Simulation summary

r2SCAN+D3(BJ)-ATM predicts that trigonal Ba2Li6In in P-3m1 (-1.5% uniaxial strain along [0001]) has a cell volume per atom of 28.5 Å3/atom.
LDA predicts that orthorhombic In3S in Imm2 (remark: doubtful: it relaxed to a cell whose proportions differ from the given one's by over 8%) has a density of states N(E) averaged over approximately E_F ± 0.2 eV of 0.313 states/eV per atom and a ⟨v_F⟩ of 8.503 10⁵ m/s.
GAM gives orthorhombic VFe3PtNi in Pmm2 (at 2.5 GPa) (remark: doubtful) a calculated bandgap energy of 0.00 eV.
rVV10 predicts that C23H12F3NO6S4 in P-1 (at 2 GPa) has an a of 7.818 Å, a b-axis lattice constant of 7.289 Å, a c of 18.14 Å, a density of 1.975 g/cc, an average nearest-neighbor distance of 1.263 Å and a min. O–1NN distance of 1.217 Å. In the lab, C23H12F3NO6S4 (P-1) shows a = 7.927, b = 8.443, c = 18.761 Å (single crystal, 300 K, single-crystal X-ray diffraction, on the paper's own axes).
HSE06+D3 predicts that monoclinic ScBr2I in C2/m has a calculated bandgap energy of 3.68 eV.
PBEsol+D3 predicts that orthorhombic BiNS2F6 in Cmmm (+2.25% shear strain between [100] and [010]) (remark: doubtful) has an effective mass of electrons of 1.30 m0.
rev-vdW-DF2 predicts that Ge3Cl2Br4 in P-3m1 (+3.6% biaxial strain in the (0001) plane, other dimensions held) has an energy difference ΔE with respect to the unstrained lattice of 11.37 meV atom⁻¹ and a mean in-plane stress (negative in compression) of 1.791 GPa.
AM05 gives monoclinic Sc2FeC2 in C2/m a magnetization M of 0.12 μB/atom.